First-principles data

When 4H-ZnS (+2% [11-20] uniaxial strain) is calculated with DFT (PBEsol), the atomic volume is 19.4 Å3/atom. Experiment gives unstrained ZnS (4-layer polytype, P63mc) a volume of 19.81 Å³/atom (diffraction).
When InGa5P5Sb (P3m1) (under biaxial strain of +2.4% in the (0001) plane) is calculated with DFT (PBEsol) (remark: without LO-TO splitting), the highest optical phonon frequency at Γ is 361 cm⁻¹.